With rVV10, we obtain for C14H8Fe2N6O4S4 in P-1, no. 2 (at a pressure of 2 GPa) a volume of 11.3 Å³ per atom. Measurements on C14H8Fe2N6O4S4 (P-1) at ambient pressure find a volume of 12.81 Å³/atom (273 K, diffraction). With HSE06, we obtain for Ag in Im-3m a volume of 17.9 Å³ per atom. Experiment gives Ag (Fm-3m) a volume of 17.06 Å³/atom (diffraction). With PBEsol+U, we obtain for Mg2GdAg in I4/mmm, no. 139 (at a pressure of 4.5 GPa) a volume of 19.9 Å³ per atom. With HSE06, we obtain for CoIn6 in P4/mmm, no. 123 (-1% axial strain in the [100] direction) a volume of 23.0 Å³ per atom. With HSE06+D3, we obtain for WS2 in P-6m2 (-0.75% biaxial strain in the (0001) plane) a volume of 18.2 Å³ per atom. As measured, unstrained WS2 (R3m) has a volume of 17.74 Å³/atom (diffraction). Calculations on TiSi2O6 in C2, no. 5 with MACE-MPA-0 (machine-learned potential) yield a volume of 15.2 Å³ per atom. With r²SCAN, we obtain for WRu in Pmma, no. 51 a volume of 14.7 Å³ per atom. With rev-vdW-DF2, we obtain for In4Ga2Te3Se3 in P3m1 (at 8 GPa) a volume of 26.0 Å³ per atom. Calculations on Cs3InF6 in Fm-3m with PET-MAD-S 1.6 (machine-learned potential) yield a volume of 22.9 Å³ per atom. With PBEsol, we obtain for GaAl4AsSb4 in Imm2, no. 44 a volume of 27.9 Å³ per atom. With r²SCAN, we obtain for PbHfS3 in Pm-3m, no. 221 a volume of 24.1 Å³ per atom. Experiment gives PbHfS3 (Pnma) a volume of 23.40 Å³/atom (diffraction). Calculations on NiFe in R-3m with r²SCAN yield a volume of 11.2 Å³ per atom. Measurements on NiFe (P4/mmm) find a volume of 11.49 Å³/atom (diffraction). With optB88-vdW, we obtain for Pb2Zn3S5 in R3m, no. 160 (at a pressure of 6 GPa) a volume of 23.2 Å³ per atom. With r²SCAN, we obtain for RbNaO6 in C2/m, no. 12 a volume of 15.0 Å³ per atom. Calculations on In7PAs4Sb2 in R3m, no. 160 with BEEF-vdW yield a volume of 31.7 Å³ per atom. With PET-MAD-S 1.6 (machine-learned potential), we obtain for Pb3GeS4 in Pmn21 a volume of 26.0 Å³ per atom.